First-principles data

LDA+SOC predicts that CuAg2Sn (Fm-3m) has a density of states within about 0.2 eV of the Fermi level of 0.229 states/eV per atom and a mean Fermi velocity of 11.34 10⁵ m/s. GGA-PBEsol predicts that In2GaN3 (Imm2) (remark: doubtful: the gap is so narrow that the bands may be crossed or inverted) has a calculated band gap of 0.02 eV. DFT-LDA gives Sb2Se2Te (R-3m) a volume of 27.3 Å³/atom. In the lab, Sb2Se2Te (R3m) shows a volume of 28.79 Å³/atom (diffraction). GW (G0W0@PBE) predicts that GaAlAsSb (R3m) (in the GaAlPSb lattice) has a calculated band gap of 1.05 eV. optB88-vdW predicts that ZrMoP (P-62m) (biaxial ε_∥ = +1.6%, (0001) plane) has a density of states at the Fermi level of 0.418 states/eV per atom. r2SCAN+rVV10 gives VPt2S6 (C2/m) a density of states within about 0.2 eV of the Fermi level of 0.399 states/eV per atom, a spin polarisation near the Fermi level of 63.61 % and a largest spin moment on one atom of 1.408 μB. GGA-PBE gives Na3PS2Se2 (Fmm2) a hole mass (harmonic mean over directions) of 0.818 m_e, a shear modulus (Hill average) of 10.65 GPa and a Young's modulus (Hill average) of 27.30 GPa. GGA-PBEsol gives PbCdSSe (R3m) (on the lattice of PbHgSSe) a mean distance to the nearest neighbour of 2.828 Å and a mean distance from the Cd site to its 6 nearest neighbours of 2.798 Å. GGA-PBEsol predicts that antifluorite Li2S (Fm-3m) (-2% biaxial strain in the (001) plane) has a lowest optical phonon at the zone centre (negative if imaginary) of 351.8 cm⁻¹, a mean electronic relative permittivity of 3.991, a long-wavelength refractive index (mean over directions) of 1.998 and a birefringence (extraordinary less ordinary index) of 0.006. PET-OMAD-S (machine-learned potential) gives ZrTi3O8 (P-4m2) (-1.2% biaxial strain in the (110) plane) an energy relative to the unstrained cell of 2.155 meV/atom and a mean in-plane stress, positive in tension of -2.397 GPa. r²SCAN predicts that ordered Sn0.5Ge0.125Si0.375 (Pmm2) has a formation energy of 0.13 eV/atom. GGA-PBEsol gives Ni3Si (Pm-3m) a Poisson's ratio (Hill average) of 0.294, a longitudinal speed of sound in a polycrystal of 7.058 km/s, a transverse speed of sound in a polycrystal of 3.814 km/s and an elastic Debye temperature of 581.4 K. GGA-PBE predicts that AlBN2 (P-4m2) (biaxial ε_∥ = +2%, (100) plane) (remark: without LO-TO splitting) has a highest zone-center phonon of 901 cm-1. GGA-PBEsol predicts that ZrPtSi (F-43m) (in the TiPtSi lattice) has a shear modulus (Hill average) of 80.29 GPa, a Young's modulus (Hill average) of 218.8 GPa, an elastic constant C11 of 352.9 GPa, an elastic constant C12 of 221.6 GPa and an elastic constant C44 of 91.88 GPa. revTPSS gives LaB6 (Pm-3m) a density of states within about 0.2 eV of the Fermi level of 0.125 states/eV per atom. GGA-PBEsol predicts that CdZnSSe (P3m1) has a lowest optical phonon at the zone centre (negative if imaginary) of 44.49 cm⁻¹. MACE-MPA-0 (machine-learned potential) gives ScGaAl2O6 (R3) (+1% uniaxial strain along [0001]) an energy relative to the unstrained cell of 0.743 meV/atom and a uniaxial stress, positive in tension of 2.454 GPa. GGA-PBE predicts that Cu2SeSO8 (Amm2) (-3% biaxial strain in the (001) plane) has a largest spin moment on one atom of 0.792 μB. DFT-LDA predicts that CdI2-type HfS2 (under biaxial strain of +1% in the (0001) plane, other dimensions fixed) (remark: without LO-TO splitting) has a highest zone-center phonon of 328 cm-1. In experiments on unstrained HfS2 (P-3m1), the highest zone-centre phonon is 336 cm⁻¹ (single crystal, Raman scattering). HSE06@PBE gives ordered In0.4Ga0.6As (C2) a calculated smallest direct gap of 0.768 eV. As measured, In0.4Ga0.6As (alloy, F-43m) has a band gap of 0.9 eV (polycrystal, direct, n-type, extrapolated to 0 K, optical absorption). r2SCAN+D3(BJ) gives 1T-TiTe2 (P-3m1) (-1.6% biaxial strain in the (0001) plane) a lattice constant a of 3.718 Å, a lattice constant c of 6.636 Å, a density of 6.333 g/cm³, a mean distance to the nearest neighbour of 2.752 Å, a shortest distance from Ti to its first shell of neighbours of 2.752 Å and a longest distance from Ti to its first shell of neighbours of 2.752 Å. Experiment gives unstrained TiTe2 (CdI2 type (C6), P-3m1) a = 3.77, c = 6.51 Å. Experiment gives unstrained TiTe2 (P-3m1) a density of 6.24 g/cm³. GGA-PBEsol predicts that a sheet of WTe2 (+0.8% uniaxial strain in its plane, at right angles to a shortest lattice vector) has an ionization potential of 4.77 eV. r²SCAN predicts that Cr2WMoN4 (Pmm2) (+1.5% biaxial strain in the (001) plane, other dimensions held) has a density of states within about 0.2 eV of the Fermi level of 0.420 states/eV per atom, a spin polarisation near the Fermi level of 71.67 % and a largest spin moment on one atom of 2.394 μB. PW91 gives Mg2Zn2S3Se (Amm2) (biaxial ε_∥ = -2%, (100) plane) a hole mass (harmonic mean over directions) of 0.534 m_e.